{"compound": "ZnGaInO4", "space_group": "R3m", "method": "DD-r2SCANH+SOC", "calculated minimum direct band gap [eV]": 4.007, "experiment": "ZnGaInO4 (R-3m): band gap 3.5 eV (single crystal)"}
{"compound": "BeAl2SiN4", "space_group": "I-42m", "method": "HSE", "calculated minimum direct band gap [eV]": 4.710}
{"compound": "HfO2", "space_group": "P42/nmc", "system": "+1.5% biaxial strain in the (110) plane", "method": "B1WC", "calculated minimum direct band gap [eV]": 6.142, "experiment": "unstrained HfO2 (monoclinic, P21/c): smallest direct gap 5.61 eV (powder, 300 K, diffuse reflectance)"}
{"compound": "As4S3O", "space_group": "P1", "method": "HSE06+D3(BJ)", "calculated minimum direct band gap [eV]": 1.275}
{"compound": "InAlN2", "space_group": "P3m1", "system": "-0.5% biaxial strain in the (11-20) plane", "method": "HSE", "calculated minimum direct band gap [eV]": 2.123, "experiment": "Al0.5In0.5N (alloy, wurtzite, P63mc): optical gap 2.56 eV (film, sputtered on sapphire, degenerate n-type 10^20-10^21 cm-3, Burstein-Moss shifted)"}
{"compound": "MgCN2", "space_group": "P63/mmc", "system": "-1.2% uniaxial strain along [1-100]", "method": "HSE", "calculated minimum direct band gap [eV]": 5.371, "ΔE vs. the undeformed cell [meV/atom]": 0.748, "tension-positive uniaxial stress [GPa]": -1.658}
{"compound": "ThO2", "space_group": "Fm-3m", "system": "-2.25% uniaxial strain along [111], other dimensions held", "method": "r²SCAN", "calculated minimum direct band gap [eV]": 5.019, "experiment": "unstrained ThO2 (Fm-3m): band gap 5.5 eV (approximate)"}
{"compound": "ordered Mg0.75Zn0.25O", "space_group": "P4/nmm", "system": "-0.75% equibiaxial strain in (001)", "method": "HSE", "calculated minimum direct band gap [eV]": 5.375}
{"compound": "Y2GeBr2", "space_group": "R-3m", "method": "PBE0", "calculated minimum direct band gap [eV]": 1.673}
{"compound": "Zr2PtS2Se4", "space_group": "P3m1", "method": "HISS", "calculated minimum direct band gap [eV]": 1.649}
{"compound": "Mg4Hg2S3Se3", "space_group": "P3m1", "method": "HSE", "calculated minimum direct band gap [eV]": 1.789}
{"compound": "CdSiP2", "space_group": "I-42d", "system": "-1.5% equibiaxial strain in (001)", "method": "r²SCAN", "calculated minimum direct band gap [eV]": 1.770, "experiment": "unstrained CdSiP2 (chalcopyrite, I-42d): smallest direct gap 2.71 eV (90 K, thermoreflectance)"}
{"compound": "Pb2GeSSe2", "space_group": "Imm2", "method": "HSE", "calculated minimum direct band gap [eV]": 0.795}
{"compound": "CrF6", "space_group": "R-3", "system": "under 1 GPa pressure", "method": "r2SCAN+rVV10", "remark": "doubtful", "calculated minimum direct band gap [eV]": 2.150}
{"compound": "AlP", "space_group": "P4_2/mnm", "system": "+3% equibiaxial strain in (100)", "method": "SG4", "calculated minimum direct band gap [eV]": 1.096, "experiment": "unstrained AlP (F-43m): smallest direct gap 3.62 eV (experimental value from Madelung's handbook)"}
{"compound": "Cs2BiOF5", "space_group": "I4mm", "method": "GW (G0W0 from r2SCAN)", "calculated minimum direct band gap [eV]": 5.199}
{"compound": "Mg3Zn2Se5", "space_group": "I-4m2", "method": "EV93", "calculated minimum direct band gap [eV]": 2.683}
{"compound": "NaS", "space_group": "P-1", "method": "r2SCAN0", "calculated minimum direct band gap [eV]": 3.876}
{"compound": "In2S3", "space_group": "R-3c", "system": "-1% equibiaxial strain in (11-20)", "method": "r2SCANh", "calculated minimum direct band gap [eV]": 1.912, "experiment": "unstrained In2S3 (β, I41/amd): smallest direct gap 2.03 eV (300 K, optical)"}
{"compound": "PbAl2HgBr4", "space_group": "C2/m", "system": "in the unit cell of HgTl2PbBr4", "method": "HSE", "remark": "doubtful", "calculated minimum direct band gap [eV]": 0.720}
{"compound": "chalcopyrite LiInS2", "space_group": "I-42d", "method": "TASK", "calculated minimum direct band gap [eV]": 3.716, "experiment": "LiInS2 (Pna21): band gap 3.6 eV"}
{"compound": "YClBr2", "space_group": "C2/m", "method": "DD-r2SCANH", "calculated minimum direct band gap [eV]": 7.004}
{"compound": "Al2CO", "space_group": "R-3m", "system": "+3% equibiaxial strain in (11-20)", "method": "HSE", "calculated minimum direct band gap [eV]": 1.345, "ΔE vs. the undeformed cell [meV/atom]": 22.68, "mean in-plane stress (negative in compression) [GPa]": 11.50}
{"compound": "CsSbCl6", "space_group": "R-3", "system": "+2.4% biaxial strain in the (0001) plane", "method": "HSE", "calculated minimum direct band gap [eV]": 3.393}
{"compound": "Mg2SnHg3Se3Te3", "space_group": "Cm", "method": "HISS", "calculated minimum direct band gap [eV]": 1.566, "directionally averaged hole effective mass (harmonic mean) [m_e]": 0.508}
{"compound": "BiYO2I2", "space_group": "P4mm", "method": "r2SCAN+D3(BJ)", "calculated minimum direct band gap [eV]": 2.695}
{"compound": "Mg5CaSe6", "space_group": "C2/m", "method": "LDA", "calculated minimum direct band gap [eV]": 2.188}
{"compound": "Ca6SeSTe4", "space_group": "C2/m", "system": "in the unit cell of Sr6SeSTe4", "method": "HSE", "calculated minimum direct band gap [eV]": 2.792}
{"compound": "hexagonal-diamond Ge", "method": "M06", "calculated minimum direct band gap [eV]": 0.857}
{"compound": "w-BN", "system": "+1% equibiaxial strain in (11-20)", "method": "TASK", "calculated minimum direct band gap [eV]": 9.627, "experiment": "BN (hexagonal (h-BN), P63/mmc): smallest direct gap 6.45 eV (film, doped, 300 K, photocurrent excitation spectroscopy)"}
{"compound": "Mg3PbSe2Te2", "space_group": "Amm2", "method": "DD-RSH-CAM", "calculated minimum direct band gap [eV]": 3.154}
{"compound": "Pb4Ge2SeTe5", "space_group": "P3m1", "method": "HSE", "calculated minimum direct band gap [eV]": 0.881}